| Compound | Space group | System | Method | Remark | Result | experimental value |
|---|---|---|---|---|---|---|
| SrZrO3 | Cmcm | -2.25% biaxial strain in the (001) plane, other dimensions held | rigid-ion Morse (force field) | - | energy relative to the unstrained cell 17.84 meV/atom; mean in-plane stress, positive in tension -9.563 GPa | - |
| CsHgSb | No. 194 | - | DFT (LDA) | without LO-TO splitting | highest zone-center phonon 131 cm-1 | - |
| β-MoSi2 | P6222 | - | DFT-r2SCAN | - | lowest optical phonon at the zone centre (negative if imaginary) 199.4 cm⁻¹ | - |
| ordered Ta0.2Nb0.8N | No. 187 | (11-20) in-plane biaxial strain of +2.4% | DFT-PBE | - | density of states within about 0.2 eV of the Fermi level 0.080 states/eV per atom | - |
| tungsten trisulphide | No. 113 | - | optB88-vdW | - | energy relative to the P4/nmm structure -150.6 meV/atom | - |
| Mg5ZnO6 | P2/m | +2.25% shear strain between [001] and [100] | PET-OMat-S (machine-learned potential) | - | energy relative to the unstrained cell 1.441 meV/atom; shear stress 2.092 GPa | - |
| zinc-blende boron phosphide | No. 216 | - | HSE06@PBE | - | calculated smallest direct gap 4.325 eV | BP (F-43m): smallest direct gap = 4.25 eV (film, photo- and electroreflectance) |
| Ga2In2SeTe3 | No. 42 | - | PW91 | doubtful: it includes the strain energy of another functional's geometry | formation energy -0.33 eV/atom | - |
| B4Rh5 | No. 194 | external pressure of 10 GPa | DFT-r2SCAN | - | change in volume -3.388 % | - |
| Al5Nb3 | No. 47 | (001)-plane biaxial strain: +1.5%, cell clamped out of plane | PET-OMat-S (machine-learned potential) | - | energy relative to the unstrained cell 6.624 meV/atom; mean in-plane stress, positive in tension 4.125 GPa | - |
| INaO4 | No. 88 | uniaxial strain ε = -1.2% along [110] | DFT (LDA) | - | calculated band gap 1.73 eV | - |
| TaVO5 | Pnma | -3.6% biaxial strain in the (001) plane | DFT-r2SCAN | - | longest distance from V to its first shell of neighbours 1.726 Å; strain normal to the (001) plane 4.269 % | - |
| AlAs2Ga2P | No. 156 | (11-20) in-plane biaxial strain of +1.5% | DFT (LDA) | - | volume 21.9 Å³/atom | - |
| ordered In0.75Ga0.25P | No. 8 | (001) in-plane biaxial strain of -0.75% | DFT-PBE | - | electron effective mass 0.06 m_e | - |
| CsPbSnF5 | Fmmm | - | PET-MAD-S 1.6 (machine-learned potential) | - | lowest optical phonon at the zone centre (negative if imaginary) -151.8 cm⁻¹ | - |
| BaO6Ru2Sr | No. 38 | - | DFT-PBEsol | - | longest distance from Ru to its first shell of neighbours 2.044 Å | - |
| TiVO4 | I41md | - | MACE-MPA-0 (machine-learned potential) | without LO-TO splitting | highest zone-center phonon 737 cm-1 | - |
| monoclinic tungsten(VI) oxide | No. 14 | uniaxial strain ε = -0.8% along [001] | revTPSS | doubtful: the cells may differ in a second way, such as a distortion that only some of them made, so their differences needn't come from the stated change | electron effective mass 0.44 m_e | unstrained WO3 (P21/c): electron mass = 0.9 m_e (298 K, approximate value) |
| AgCuPdAl | F-43m | - | DFT-PBEsol | - | volume 14.1 Å³/atom | - |
| IrPdRuSi6 | No. 156 | - | MACE-MPA-0 (machine-learned potential) | - | formation energy -0.34 eV/atom | - |
| O4RuW | No. 65 | (010)-plane biaxial strain: +2%, cell clamped out of plane | DFT-PBEsol | - | mean distance to the nearest neighbour 1.978 Å; shortest distance from Ru to its first shell of neighbours 2.007 Å; longest distance from Ru to its first shell of neighbours 2.057 Å | - |
| Ge9Si | I-4m2 | +3.38% shear strain between [001] and [110] | DFT (LDA) | - | mean distance to the nearest neighbour 2.408 Å; shortest distance from Si to its first shell of neighbours 2.386 Å; longest distance from Si to its first shell of neighbours 2.411 Å | - |
| AlGaIn3N8Y3 | No. 8 | - | DFT (LDA) | - | electron effective mass 0.18 m_e | - |
| In2LiNaTe2 | No. 164 | - | PET-OMat-S (machine-learned potential) | - | volume 29.7 Å³/atom | - |